Computed values

Q: What does DFT (PBEsol) give for Al2Ga4PSb5 (P3m1, No. 156) (+0.75% axial strain in the [1-100] direction)?
A: The volume is 27 Å³/atom.

Q: What does HSE06 hybrid DFT give for F8Ga2Hf (C2/m, No. 12)?
A: The volume is 14 Å³/atom.

Task: estimate the DFT (PBEsol) result for Zr4Ti2VBi (Amm2).
Answer: volume 20 Å³/atom

Task: estimate the DFT (PBEsol) result for Cr6N (P-31m).
Answer: volume 11 Å³/atom

Task: estimate the PET-OMat-S (machine-learned potential) result for Co3CuTaW (R3m, No. 160).
Answer: volume 13 Å³/atom

Task: estimate the PET-MAD-S 1.6 (machine-learned potential) result for Hg4SSe2Te (P4mm, No. 99).
Answer: volume 25 Å³/atom

Q: What does PET-OMat-S (machine-learned potential) give for Fe7Ge6Zr4 (Im-3m, No. 229)?
A: The volume is 15 Å³/atom.

Task: estimate the DFT (PBEsol) result for CuFePt6 (P4/mmm, No. 123).
Answer: volume 14 Å³/atom

Task: estimate the r2SCAN meta-GGA result for Ag2AlGaSe4 (I-4, No. 82) (under biaxial strain of -0.8% in the (001) plane).
Answer: volume 25 Å³/atom

Q: What does PET-OMat-S (machine-learned potential) give for Mo4Ti5 (P-3m1, No. 164)?
A: The volume is 16 Å³/atom.

Task: estimate the PET-MAD-S 1.6 (machine-learned potential) result for Ba2F2IrRhSb2 (P-4m2, No. 115).
Answer: volume 23 Å³/atom

Task: estimate the r2SCAN+D3(BJ) result for Hf3SSe3Te2 (Cm, No. 8).
Answer: volume 27 Å³/atom

Q: What does SevenNet-l3i5 (machine-learned potential) give for Ag5Au2 (I4/mmm, No. 139) (under biaxial strain of +1% in the (100) plane)?
A: The volume is 18 Å³/atom.

Q: What does r2SCAN meta-GGA give for Ba3P4Tl2 (C2/c, No. 15)?
A: The volume is 31 Å³/atom.

Task: estimate the PET-MAD-S 1.6 (machine-learned potential) result for CdCs2Pb (Cmcm, No. 63).
Answer: volume 49 Å³/atom

Task: estimate the DFT (PBEsol) result for Ag7W (I4/mmm, No. 139).
Answer: volume 16 Å³/atom

Q: What does DFT (PBEsol) give for Ni7Pd2 (P-62m, No. 189)?
A: The volume is 12 Å³/atom.

Task: estimate the r2SCAN meta-GGA result for LaNiAl (P-62m) (+1.6% biaxial strain in the (0001) plane).
Answer: volume 20 Å³/atom

Q: What does PET-MAD-S 1.6+D3(BJ) (machine-learned potential) give for AtNTi (Pmmn, No. 59)?
A: The volume is 21 Å³/atom.

Task: estimate the SevenNet-0 (machine-learned potential) result for Mg2TaS3 (P-3m1).
Answer: volume 17 Å³/atom

Task: estimate the r2SCAN meta-GGA result for GaMnOs6 (P-6m2, No. 187).
Answer: volume 14 Å³/atom

Q: What does r2SCAN+D3(BJ) give for C2H9N5S7 (P-1, No. 2)?
A: The volume is 13 Å³/atom.

Q: What does MACE-MPA-0 (machine-learned potential) give for NbMn2Ga (Fm-3m)?
A: The volume is 14 Å³/atom.

Q: What does r2SCAN+SOC give for BaZnGa2 (Cmcm)?
A: The volume is 24 Å³/atom.

Q: What does r2SCAN meta-GGA give for V4Pt (Fmmm) (at 12 GPa)?
A: The volume is 13 Å³/atom.

Task: estimate the DFT (PBEsol) result for In8Al2P8BiSb (Pm).
Answer: volume 26 Å³/atom

Task: estimate the rVV10 result for C16H11BrO (P21/c, No. 14) (pressurized to 3 GPa) (remark: doubtful: the cell isn't fully relaxed).
Answer: volume 9 Å³/atom
Experimentally, C16H11BrO (P21/c) at ambient pressure has a volume of 10.64 Å³/atom (153 K, diffraction).

Q: What does DFT (PBEsol) give for In4Hf2PbO12 (P1)?
A: The volume is 12 Å³/atom.

Task: estimate the EAM (force field) result for Co3Cu4Pt (P2/m, No. 10).
Answer: volume 12 Å³/atom

Q: What does r2SCAN meta-GGA give for AsBiTi2 (R-3m, No. 166)?
A: The volume is 20 Å³/atom.

Task: estimate the SCAN result for F2OTh (Pmmn, No. 59).
Answer: volume 13 Å³/atom

Q: What does optB86b-vdW give for Cu2Se3Si (Cm, No. 8) (Cm site ordering, fraction of unlike pairs = 50%)?
A: The volume is 21 Å³/atom.